DFT results

ordered Ni3Sb0.5As0.5 (space group Cmmm) by PBEsol+DMFT -> largest lasting moment of a d shell in the paramagnet 0.116 μB, largest instantaneous moment of a d shell 0.981 μB, mass enhancement of the quasiparticles 1.504
Ag2HgSiSe3Te (space group Cm), (001) plane strained biaxially by +0.75% by r²SCAN -> energy relative to the unstrained cell 0.399 meV/atom, mean in-plane stress, positive in tension 0.312 GPa
CsCl-type rhodium aluminide, +2% biaxial (111) strain at constant perpendicular cell length by PET-OMat-S (machine-learned potential) (remark: without LO-TO splitting) -> highest zone-center phonon frequency 267 cm⁻¹
Mg3Y6Al2In (space group Immm) by GGA-PBEsol -> bulk modulus 58 GPa
Mn4Fe2GeSi (space group P-4m2), at 8 GPa by r²SCAN (remark: doubtful; without LO-TO splitting) -> highest zone-center phonon frequency 362 cm⁻¹
La4SeS3F4 (space group Fmm2) by r2SCAN+D3(BJ) (remark: doubtful: it includes the strain energy of another functional's geometry) -> formation energy -3.43 eV per atom
rock-salt barium telluride, at 1 GPa by PET-OMAD-S+D3(BJ) (machine-learned potential) -> volume 38.9 Å³ per atom [lab value: BaTe (Fm-3m) at ambient pressure: volume = 42.62 Å³/atom (diffraction)]
AlPS4 (aluminum thiophosphate) (space group I-4) by r2SCAN+rVV10 -> computed smallest direct gap 2.991 eV
CuPt (space group P4/mmm) by r²SCAN -> density of states within about 0.2 eV of the Fermi level 0.934 states/eV per atom, mean Fermi velocity 3.988 10⁵ m/s
ordered PbS0.5Se0.5 (space group C2/m), (001) plane strained biaxially by -3% by GGA-PBEsol (remark: without LO-TO splitting) -> highest zone-center phonon frequency 220 cm⁻¹
Ru2Pt (space group R32) by optB88-vdW -> density of states within about 0.2 eV of the Fermi level 1.207 states/eV per atom
AgTeF6 (space group Fm-3m), (111) plane strained biaxially by +2.4% by vdW-DF-cx -> density of states within about 0.2 eV of the Fermi level 0.167 states/eV per atom, energy relative to the unstrained cell 1.348 meV/atom, mean in-plane stress, positive in tension 0.444 GPa
baddeleyite-type NbNO (space group P2_1/c) by BLYP+U -> volume 11.5 Å³ per atom [lab value: volume = 10.65 Å³/atom (diffraction)]
ScTiAl4 (space group F-43m), in the ScHfAl4 lattice by PET-OMat-S (machine-learned potential) -> lowest optical phonon at the zone centre (negative if imaginary) 138.4 cm⁻¹
Mo3B4 (space group Immm) by MVS -> density of states within about 0.2 eV of the Fermi level 0.433 states/eV per atom
Cs2AgAuTe2 (space group P-6m2) by GGA-PBEsol -> shear modulus (Hill average) 14.48 GPa, Young's modulus (Hill average) 37.27 GPa, elastic constant C11 68.76 GPa, elastic constant C12 38.26 GPa, elastic constant C13 11.26 GPa, elastic constant C33 33.57 GPa
Ca2MgPd2 (space group Immm), (001) plane strained biaxially by +0.8% by r²SCAN (remark: without LO-TO splitting) -> highest zone-center phonon frequency 269 cm⁻¹
HfAuCu4 (space group F-43m), +2% biaxial strain in the (001) plane, other dimensions held by PET-OMat-S (machine-learned potential) -> lowest optical phonon at the zone centre (negative if imaginary) 84.43 cm⁻¹
As2Se2IBr (space group Pm) by rVV10 -> volume 29.1 Å³ per atom
BaSr3H4N4 (space group Imm2) by PET-MAD-S 1.6 (machine-learned potential) -> volume 15.9 Å³ per atom
Ti3GeO8 (space group Pmmm) by r2SCANh -> computed band gap 2.76 eV
half-Heusler YPdSb (space group F-43m) by evGW0@r2SCAN -> computed band gap 0.64 eV
GaAlBP3 (space group P3m1), (0001) plane strained biaxially by -0.75% by MACE-MPA-0 (machine-learned potential) -> energy relative to the unstrained cell 1.091 meV/atom, mean in-plane stress, positive in tension -1.307 GPa
orthorhombic perovskite magnesium metatitanate by MACE-MPA-0 (machine-learned potential) -> volume 10.1 Å³ per atom [lab value: MgTiO3 (R-3): volume = 10.25 Å³/atom (diffraction)]